Ti4MoRh3 (space group P4/mmm) was studied in TM, where its calculated energy band gap equals 0.00 eV. Within r²SCAN, orthorhombic Au$_2$BaGeS$_2$Se$_2$ (space group P2$_1$2$_1$2, orthorhombic) is found to have a calculated E$_g$^dir of 1.130 eV. monoclinic GeIBr$_2$ (space group C2/m, monoclinic) (under 2 GPa) was studied in r2SCAN+D3(BJ), where its calculated energy band gap equals 2.26 eV. Within r²SCAN, monoclinic ZnGe$_2$O$_5$ (space group C2/c, monoclinic) is found to have an effective mass of electrons of 0.28 m₀. tetragonal Hg$_3$Pb$_2$Te$_5$ (space group I$\bar{4}$m2, tetragonal) was studied in GGA-PBEsol (remark: doubtful), where its direction-averaged optical dielectric constant equals 13.65 and its n$_∞$ (orientational average) equals 3.695. rhombohedral AlTi$_4$C$_2$N$_3$ (space group R3m, rhombohedral) was studied in r²SCAN, where its optical reflectivity at a wavelength of 589 nm equals 23.84 %, its refractive index at a wavelength of 589 nm equals 2.387, its k at 589 nm equals 1.032, its refractive index at a wavelength of 193 nm equals 2.118 and its k at 193 nm equals 1.958. rhombohedral WLaMg$_2$O$_6$ (space group R3, rhombohedral) was studied in mBEEF, where its near-Fermi-level density of states (DOS, window half-width ≈ 0.2 eV) equals 0.543 states/eV per atom. Within GGA-PBEsol, tetragonal InCd$_2$AuS$_4$ (space group I$\bar{4}$2m, tetragonal) is found to have a ρ$_{calc}$ of 5.707 g/cc, a mean distance to the closest neighbouring atom of 2.492 Å, a cell parameter a of 5.798 Å, a cell parameter along the c axis of 11.51 Å and an avg. NN distance at the Au site (4 neighbors) of 2.482 Å. C10H8Br2Fe (space group P21) (at 3 GPa) was studied in r2SCAN+D3(BJ), where its cell parameter a equals 5.835 Å, its unit cell dimension b equals 9.609 Å, its cell parameter along the c axis equals 7.435 Å, its ρ$_{calc}$ equals 2.773 g/cc, its mean distance to the closest neighbouring atom equals 1.228 Å and its minimum first-shell coordination distance d$_{min}$ of Br equals 1.869 Å. When C10H8Br2Fe (P21) is measured, a = 6.229, b = 10.024, c = 7.835 Å (single crystal, 100 K, single-crystal X-ray diffraction, on the paper's own axes). Within r²SCAN, hexagonal GaFeU (space group P$\bar{6}$2m, hexagonal) (+2.4% uniaxial deformation along [0001], cell otherwise fixed) (remark: doubtful) is found to have a magnetization M of 0.18 μB/atom. Within PET-OMat-S (machine-learned potential), KBaAs (space group P-62m) is found to have a volume per atom of 35.9 Å3/atom. Within SCAN+rVV10, tetragonal AuPdTaMg (space group P4mm, tetragonal) is found to have a volume per atom of 16.0 Å3/atom. orthorhombic Au$_3$Ag$_2$Pd$_4$ (space group Immm, orthorhombic) was studied in PET-MAD-S 1.6 (machine-learned potential), where its volume per atom equals 16.4 Å3/atom. trigonal SnHf$_4$S$_6$Se$_4$ (space group P3m1, trigonal) (under 0.5 GPa) was studied in rev-vdW-DF2, where its harmonic average of the effective mass of holes over crystal directions equals 0.318 m₀. tetragonal ordered Hg$_{0.2}$Cd$_{0.8}$Se (space group I$\bar{4}$, tetragonal) was studied in LDA, where its calculated E$_g$^dir equals 0.231 eV. Within MEAM (force field), orthorhombic Ni$_5$Fe (space group Cmmm, orthorhombic) (remark: without LO-TO splitting) is found to have a maximum zone-center phonon frequency (no LO-TO splitting) of 309 cm⁻¹. tetragonal CuSiP$_2$ (space group I$\bar{4}$2d, tetragonal) (-2.4% uniaxial deformation along [100]) was studied in r²SCAN, where its cell parameter along the c axis equals 10.26 Å, its ρ$_{calc}$ equals 3.612 g/cc, its mean distance to the closest neighbouring atom equals 2.254 Å, its minimum first-shell coordination distance d$_{min}$ of Si equals 2.254 Å, its longest Si–X distance (X = first-shell neighbor) equals 2.261 Å and its average transverse strain equals 1.111 %. Within r2SCAN+D3(BJ), trigonal SnHf$_2$S$_4$Se$_2$ (space group P$\bar{3}$m1, trigonal) is found to have a cell parameter a of 3.685 Å, a cell parameter along the c axis of 18.05 Å, a ρ$_{calc}$ of 5.960 g/cc and a mean distance to the closest neighbouring atom of 2.590 Å. Within PET-OMAD-S (machine-learned potential), monoclinic MgCd$_4$STe$_4$ (space group Cm, monoclinic) is found to have a volume per atom of 31.8 Å3/atom. Within rMGGAC, tetragonal ordered Mg$_{0.5}$Cd$_{0.5}$S (space group P$\bar{4}$m2, tetragonal) (with the lattice vectors of MgCdSe$_2$) is found to have a calculated energy band gap of 2.75 eV. rhombohedral MoNb$_4$ (space group R$\bar{3}$m, rhombohedral) was studied in PET-OMat-S (machine-learned potential) (remark: without LO-TO splitting), where its maximum zone-center phonon frequency (no LO-TO splitting) equals 213 cm⁻¹. Within r²SCAN, orthorhombic AuRhMg$_4$ (space group Cmmm, orthorhombic) is found to have a near-Fermi-level density of states (DOS, window half-width ≈ 0.2 eV) of 0.379 states/eV per atom. Within r²SCAN, tetragonal Ga$_5$FeLa (space group P4/mmm, tetragonal) (remark: not the ground state; doubtful) is found to have a formation enthalpy of -0.29 eV/atom. Within RPA@r2SCAN, tetragonal AuCaAs (space group I4$_1$md, tetragonal) is found to have a ΔE relative to P$\bar{6}$m2 of 41.48 meV/atom.